Calculated properties

monoclinic potassium chlorostannate by HSE06@PBE => theoretical widest gap in the density of states around EF 4.265 eV, theoretical energy of the lowest unoccupied state relative to the highest occupied state 4.265 eV
rutile magnesium difluoride, neutral V_F defect, 24-atom supercell by HSE06@PBE => theoretical widest gap in the density of states around EF 6.199 eV, theoretical energy of the lowest unoccupied state relative to the highest occupied state 1.481 eV [measured: undoped MgF2 (P42/mnm): band gap = 12.4 eV (reflectance)]
ordered Cd0.5Zn0.5S (P3m1) by PW91 => theoretical widest gap in the density of states around EF 1.364 eV, theoretical energy of the lowest unoccupied state relative to the highest occupied state 1.364 eV
ordered Sn0.5Si0.5C (P3m1), Sb_Si defect (site 1 of 2), 1 in every 8 substituted by SCAN => theoretical widest gap in the density of states around EF 0.713 eV, theoretical energy of the lowest unoccupied state relative to the highest occupied state 0.000 eV
half-Heusler ScPtSb, neutral V_Sc defect, 24-atom supercell by revPBE => theoretical widest gap in the density of states around EF 0.692 eV, theoretical energy of the lowest unoccupied state relative to the highest occupied state 0.000 eV
ordered Ga0.25In0.75N (P-43m), neutral V_In defect, 32-atom supercell by HSEsol => theoretical widest gap in the density of states around EF 0.308 eV, theoretical energy of the lowest unoccupied state relative to the highest occupied state 0.210 eV, cell spin magnetic moment 3 Bohr magnetons, maximum atom-resolved spin moment 0.549 Bohr magnetons
rock-salt baria (Fm-3m) by DFT (PBEsol) => theoretical widest gap in the density of states around EF 1.884 eV, theoretical energy of the lowest unoccupied state relative to the highest occupied state 1.884 eV [measured: band gap = 4.2 eV (single crystal)]
Na2HPO4 (dibasic sodium phosphate) (P2_1), F_O defect (site 4 of 4), 1 in every 16 substituted by DFT (PBEsol) => theoretical widest gap in the density of states around EF 4.279 eV, theoretical energy of the lowest unoccupied state relative to the highest occupied state 0.000 eV
GeSc2Te4 (I-4m2), Sn_Sc defect (site 2 of 2), 1 in every 10 substituted by DFT (PBE) => theoretical widest gap in the density of states around EF 0.422 eV, theoretical energy of the lowest unoccupied state relative to the highest occupied state 0.000 eV
WTe2 (tungsten(IV) telluride), sheet by hybrid DFT (HSE06) => theoretical widest gap in the density of states around EF 1.727 eV, theoretical energy of the lowest unoccupied state relative to the highest occupied state 1.727 eV
defect chalcopyrite zinc indium selenide, with +0.75% equibiaxial strain applied parallel to (001) by optB88-vdW => theoretical widest gap in the density of states around EF 0.831 eV, theoretical energy of the lowest unoccupied state relative to the highest occupied state 0.831 eV [measured: unstrained ZnIn2Se4 (defect chalcopyrite, I-4): band gap = 1.82 eV (298 K)]
ordered Mg0.5Zn0.5Cl2 (C2/m), Ga_Zn defect, 16.7% Ga doping by PBE+D3 => theoretical widest gap in the density of states around EF 2.465 eV, theoretical energy of the lowest unoccupied state relative to the highest occupied state 0.284 eV
Rb2MoAgCl6 (Fm-3m), neutral Mo_Cl defect, 30-atom supercell by vdW-DF-C09 (remark: doubtful) => theoretical widest gap in the density of states around EF 0.543 eV, theoretical energy of the lowest unoccupied state relative to the highest occupied state 0.543 eV
hexagonal zinc monoselenide, As_Se defect, +2% biaxial strain in the (0001) plane, 1/18 doping by hybrid DFT (HSE06) => theoretical widest gap in the density of states around EF 1.641 eV, theoretical energy of the lowest unoccupied state relative to the highest occupied state 0.152 eV, maximum atom-resolved spin moment 0.171 Bohr magnetons [measured: undoped ZnSe (wurtzite, P63mc): band gap = 2.83 eV (300 K, direct)]
CdHgZnTe3 (P3m1) by HSE06@PBE => theoretical widest gap in the density of states around EF 0.911 eV, theoretical energy of the lowest unoccupied state relative to the highest occupied state 0.911 eV
MoTe2 (molybdenum(IV) telluride), neutral V_Mo defect in a sheet, 36-atom supercell by hybrid DFT (HSE06) (remark: doubtful) => theoretical widest gap in the density of states around EF 0.501 eV
MoSTe, P_S defect in a sheet, 8.33% P doping by hybrid DFT (HSE06) => theoretical widest gap in the density of states around EF 0.825 eV, theoretical energy of the lowest unoccupied state relative to the highest occupied state 0.716 eV, cell spin magnetic moment 1 Bohr magnetons, maximum atom-resolved spin moment 0.183 Bohr magnetons
β-carborundum, Ge_Si defect, 1 in every 16 substituted by HSE06@PBE => theoretical widest gap in the density of states around EF 2.282 eV, theoretical energy of the lowest unoccupied state relative to the highest occupied state 2.282 eV [measured: undoped SiC (3C, F-43m): band gap = 2.36 eV (298 K)]
ordered Ta0.75Nb0.25NO (Cm) by r2SCAN+D3(BJ)-ATM => theoretical widest gap in the density of states around EF 2.380 eV, theoretical energy of the lowest unoccupied state relative to the highest occupied state 2.380 eV
InAlS3 (R3c) by hybrid DFT (HSE06) => theoretical widest gap in the density of states around EF 2.724 eV, theoretical energy of the lowest unoccupied state relative to the highest occupied state 2.724 eV
KNaLi2Se2 (P4mm), neutral Na-on-K antisite, 24-atom cell by AM05 => theoretical widest gap in the density of states around EF 2.125 eV, theoretical energy of the lowest unoccupied state relative to the highest occupied state 2.125 eV
SiGeO4 (Cmmm), neutral Si-on-Ge antisite, 24-atom cell by HSE06@PBE => theoretical widest gap in the density of states around EF 4.713 eV, theoretical energy of the lowest unoccupied state relative to the highest occupied state 4.713 eV
rhombohedral NaAsF6 (R-3), Mo substituting for As, 1 in 4 by r2SCAN+rVV10 => theoretical widest gap in the density of states around EF 4.199 eV, theoretical energy of the lowest unoccupied state relative to the highest occupied state 0.000 eV
SiS2 (P21/c), B substituting for Si, 1 in 12 by B3LYP => theoretical widest gap in the density of states around EF 3.191 eV, theoretical energy of the lowest unoccupied state relative to the highest occupied state 0.906 eV, cell spin magnetic moment 1 Bohr magnetons, maximum atom-resolved spin moment 0.175 Bohr magnetons